Calculated properties

| Formula | Space group | Theory | Volume [Å³/atom] | lab value |
|---|---|---|---|---|
| orthorhombic chromium vanadate | Cmcm, #63 | r2SCAN+U | 11.5 | volume 11.38 Å³/atom (diffraction) |
| BaSn4O9 | P321 | HSE06 | 16.1 | - |